DFT results

SCAN+rVV10 predicts that Pb substituting for Ga in Ga2Te5 (I4/m) (1 in 16) has a computed widest gap in the density of states around EF of 0.423 eV and a computed gap between the highest occupied and lowest unoccupied levels of 0.112 eV. In experiments on Ga2Te5 (I4/m), the smallest direct gap is 1.36 eV (film, optical absorption corrected for scattering).
AM05 gives a neutral missing Cd atom (V_Cd) (site 1 of 2) in NaCdSbS3 (C2/c) (24-atom cell, from the pure elements) (remark: doubtful: it includes the strain energy of another functional's geometry) a formation energy E_f of 3.16 eV.
LDA predicts that a (110) slab of Ti5Mo3 (P4/mmm) (4.5 Å film) has a N(E) within ~0.2 eV of EF of 1.198 states/eV per atom.
HSE06 gives MgZnC2N4 (I2_12_12_1) an electron band mass of 0.77 m₀.